Computed values

formula, space group, case, method, remark, volume [A^3/atom], expt.
YInO3, Pnma, at 4.5 GPa, GGA-PBEsol, -, 12, YInO3 (P63cm) at ambient pressure: volume = 13.86 Å³/atom (diffraction)
NaBaAs, #216, -, PBEsol+D3(BJ), -, 32, -
Pt8NiPd, #83, -, r²SCAN, -, 15, -
NiSnF6, #148, -, HSE, -, 14, volume = 13.18 Å³/atom (diffraction)
CsCl-type VRu, -, -, DFT-LDA, -, 13, volume = 13.37 Å³/atom (diffraction)
NaLiHg2I6, #8, -, PET-OMat-S (machine-learned potential), -, 40, -
ordered CdSe0.6Te0.4, #160, uniaxially strained by -0.75% along [0001], r²SCAN, -, 31, -
AgTl2TaO4, #8, -, GGA-PBEsol, -, 18, -
ordered AlAs0.75Sb0.25, #25, -, GGA-PBEsol, -, 24, -
ZrCu2Ni2Ga, Imm2, +0.5% biaxial strain in the (001) plane, HSE12, -, 13, -
InS, Pnnm, -1.5% biaxial strain in the (010) plane, r²SCAN, -, 24, unstrained InS (Pnnm): volume = 23.29 Å³/atom (diffraction)
SiO2, #20, uniaxially strained by +4.5% along [001], optB88-vdW, doubtful: the cell's symmetry or starting geometry may have kept it from a lower structure, 15, unstrained SiO2 (C2221): volume = 15.08 Å³/atom (diffraction)